Within RPBE, AgNOF4 in P2_1/c (compare: mixture) is found to have a volume in RPBE of 17.71 Å³ per atom and a formation energy in RPBE of -0.798 eV per atom. magnesium metasilicate perovskite (compare: structure) was studied in RPBE, where its volume in RPBE equals 8.59 Å³ per atom and its formation energy in RPBE equals -2.371 eV per atom. In the lab, it shows a volume of 8.13 Å³/atom (diffraction) and a formation enthalpy of -1445.1 kJ/mol, or -2.9955 eV/atom (perovskite (orthorhombic), 298 K). CeIr2 in Fd-3m (compare: elements) was studied in RPBE, where its volume in RPBE equals 18.77 Å³ per atom, its formation energy in RPBE equals -0.777 eV per atom and its largest moment on an atom in RPBE equals 0.00 μB. NiZn3 in Pm-3m (compare: mixture) was studied in RPBE, where its volume in RPBE equals 13.63 Å³ per atom and its formation energy in RPBE equals -0.140 eV per atom.